Computed values

We ran DFT-PBEsol on ordered Ge₀.₅Si₀.₅O₂ (P-42₁m, tetragonal) (-2.4% biaxial strain in the (100) plane) and found that its mean electron effective mass is 0.37 electron masses.

When zinc-blende GaN (F-43m, cubic) is calculated with DFT (LDA), the volume is 11.5 Å³ per atom. Experiment gives GaN (P63mc) a volume of 11.52 Å³/atom (diffraction).